{"formula": "rocksalt magnesium sulfide", "case": "+2.25% biaxial strain in the (111) plane", "xc": "GGA-PBEsol", "calculated energy band gap [eV]": 2.45}
{"formula": "orthorhombic ordered Ba0.5Ca0.5ZrO3", "sg": "Amm2, #38", "xc": "GGA-PBEsol", "calculated energy band gap [eV]": 3.37}
{"formula": "orthorhombic NbMoO5", "sg": "Amm2, #38", "case": "at 4 GPa", "xc": "HSEsol", "calculated energy band gap [eV]": 0.00}
{"formula": "tetragonal Ba2BiNbO6", "sg": "P4/mmm, #123", "case": "at 5 GPa", "xc": "r²SCAN", "calculated energy band gap [eV]": 0.00, "observed": "Ba2BiNbO6 (double perovskite, R-3): band gap 2.8 eV (film, 300 K, UV-vis-NIR absorption)"}
{"formula": "trigonal Ga3Al3As2PSb3", "sg": "P31c, #159", "xc": "SCAN", "calculated energy band gap [eV]": 0.46}
{"formula": "NaCl-type cupric oxide", "xc": "GGA-PBEsol", "calculated energy band gap [eV]": 0.00}
{"formula": "rhombohedral ordered AlP0.6Sb0.4", "sg": "R3m, #160", "xc": "r²SCAN", "calculated energy band gap [eV]": 0.50}
{"formula": "cubic ZrPdSn", "sg": "F-43m, #216", "case": "+1.5% biaxial strain in the (111) plane", "xc": "HSE", "calculated energy band gap [eV]": 0.50}
{"formula": "orthorhombic ordered Mg0.75Zn0.25O", "sg": "Cmmm, #65", "case": "+1.2% biaxial strain in the (001) plane", "xc": "HSE06+D3(BJ)-ATM", "calculated energy band gap [eV]": 5.07}
{"formula": "trigonal HgMg2SeTe2", "sg": "P3m1, #156", "xc": "HSE06@PBE", "calculated energy band gap [eV]": 1.18}
{"formula": "alpha-beryllium bromide", "case": "-1.5% uniaxial strain along [001]", "xc": "HSE06@PBE", "calculated energy band gap [eV]": 6.54}
{"formula": "YGaO3", "sg": "R32", "xc": "B3LYP", "calculated energy band gap [eV]": 5.04}